First-principles data

[LDA] Al2O3(11-20) (space group R-3), film 9.6 angstroms in thickness: electron affinity (EA) = 4.13 eV [experiment: Al2O3 (phase not stated): electron affinity 1.92 eV]
[PET-MAD-S 1.6 (machine-learned potential)] WGeSi (space group Cmmm): cell volume per atom = 14.2 Å3/atom
[PBE+D3(BJ)] GaAlAs2 (space group Cm), neutral Al antisite on the Ga site (site 2 of 4), supercell of 32 atoms: theoretical maximum gap around the Fermi energy = 1.159 eV, theoretical energy separation between the highest filled and lowest empty states = 1.159 eV
[PBEsol+D3] Na2ZnBr4 (space group Pnma), neutral Br vacancy (site 1 of 3), 28-atom cell, from the pure elements (remark: doubtful: it includes the strain energy of another functional's geometry): formation energy E_f = 4.14 eV
[r2SCAN] Ni3PtGeSi3 (space group Pm): formation enthalpy = -0.47 eV per atom
[PBE] V6GeSi (space group Pm-3), neutral Si monovacancy, supercell of 32 atoms: average DOS within approximately ±0.4 eV of the Fermi level = 1.250 states/eV per atom
[r2SCAN] Sr2LaRuO6 (space group R-3), neutral O monovacancy, supercell of 30 atoms (remark: not the ground state): net spin magnetization integrated over the cell = 5 μB, highest spin moment of any atom = 1.332 μB
[PET-OMAD-S (machine-learned potential)] Li15Si4 (space group I-43d), neutral Li monovacancy (12-fold site), Li-rich environment, 38 atoms per supercell: formation energy E_f = 1.35 eV
[PET-OMAD-S+D3(BJ) (machine-learned potential)] InS (space group P-6m2): cell volume per atom = 24.5 Å3/atom [experiment: InS (Pnnm): volume 23.29 Å³/atom (diffraction)]
[PBE] grattarolaite (Fe3PO7), neutral O monovacancy (3-fold site), supercell of 33 atoms (remark: not the ground state; doubtful): theoretical energy separation between the highest filled and lowest empty states = 0.000 eV
[r2SCAN] CoNiGeSi (space group Pmn21), neutral Si antisite on the Ni site, 32-atom cell, chemical potentials of the pure elements (remark: doubtful: it includes the strain energy of another functional's geometry): formation energy E_f = 2.00 eV
[r2SCAN] AgCuAl3(11-20) (space group P3m1), film 4.2 angstroms in thickness: average DOS within approximately ±0.2 eV of the Fermi level = 0.331 states/eV per atom
[PBE+D3(BJ)] ZrS2 (space group P63/mmc), ultrathin sheet, 4-layer stack: ionisation energy = 6.18 eV [experiment: ZrS2 (P-3m1): ionisation energy 6.9 eV (single crystal, (001) face, photoemission threshold)]
[PBEsol] AuCuSn2 (space group P-6m2), neutral Cu antisite on the Au site, supercell of 32 atoms: average outward displacement of the defect's nearest neighbors = -0.081 Å, largest displacement magnitude among host-lattice atoms = 0.098 Å
[PBEsol] HfAl3 (space group C2/m), Zn on the Al site (site 1 of 3), 1 in every 24 substituted: average DOS within approximately ±0.4 eV of the Fermi level = 0.263 states/eV per atom
[PBEsol] MoP (space group P63/mmc): average DOS within approximately ±0.4 eV of the Fermi level = 0.414 states/eV per atom
[r2SCAN] Ag2PdSn (space group P3m1), (11-20) surface, 4.6 Å film (remark: doubtful): average DOS within approximately ±0.2 eV of the Fermi level = 0.447 states/eV per atom
[PBE] AlW2(001) (space group Fmmm), film 19.6 angstroms in thickness: work function Φ = 5.56 eV
[SevenNet-l3i5+D3(BJ) (machine-learned potential)] LaYI6 (space group R3): formation enthalpy = -1.79 eV per atom
[PBEsol+U] CoTiO3 (space group R-3): net magnetic moment μ = 0.60 μB per atom
[RPBE+D3] famatinite-type Ga3AlAs4, neutral As antisite on the Al site, supercell of 40 atoms: theoretical maximum gap around the Fermi energy = 0.374 eV, theoretical energy separation between the highest filled and lowest empty states = 0.267 eV [experiment: Ga0.75Al0.25As (alloy, F-43m): band gap 1.81 eV (film, 300 K, direct, reflectivity)]
[PBEsol] orthorhombic La2Ti2O7 (space group Cmc21), Nb on the Ti site (site 2 of 2), 1 in every 8 substituted (remark: doubtful: the moment doesn't fit the electron count, so bands are partly filled on this k-mesh): theoretical maximum gap around the Fermi energy = 2.672 eV, theoretical energy separation between the highest filled and lowest empty states = 0.000 eV [experiment: undoped La2Ti2O7 (monoclinic perovskite, P21): band gap 3.8 eV]
[PBEsol+D3] Ga4Al2AsP5 (space group P1): formation enthalpy = -0.42 eV per atom
[PBE] MnBi2Se2Te2 (space group R-3m), ultrathin sheet, 2-layer stack: net magnetic moment μ = 0.71 μB per atom
[PBE] HfTiSi4(110) (space group F222), film 4.3 angstroms in thickness: γ_surf = 1.83 J m-2
[LDA (VWN)] Ti2Te2P (space group R-3m), ultrathin sheet, 1L: average DOS within approximately ±0.2 eV of the Fermi level = 0.485 states/eV per atom
[PBEsol] ZnCdTe2 (space group Pmc21): ρ_calc = 5.817 g/cc, average nearest-neighbor distance ⟨d_NN⟩ = 2.673 Å, Cd–neighbour distance averaged over the 4 closest atoms = 2.800 Å, Zn–neighbour distance averaged over the 4 closest atoms = 2.639 Å
[PBE] La3Mg (space group Pm-3m), (111) surface, 11.6 Å film (remark: doubtful: it includes the strain energy of another functional's geometry): γ_surf = 0.74 J m-2
[LDA] Ni, slab model of the (11-20) surface, ≈8 Å thick, Ni → Co substitution at the outermost Ni sites: work function Φ = 4.32 eV
[PBE] SnGe4C(11-20) (space group P3m1), film 5.9 angstroms in thickness (remark: doubtful): work function Φ = 4.34 eV
[RPBE] Ti2GaAl(110) (space group Pmmm), film 6.9 angstroms in thickness: work function Φ = 4.17 eV
[RPBE] BaSrTi2O6 (space group P4mm): theoretical maximum gap around the Fermi energy = 1.847 eV, theoretical energy separation between the highest filled and lowest empty states = 1.847 eV [experiment: Ba0.5Sr0.5TiO3 (alloy, Pm-3m): optical gap 3.96 eV (film)]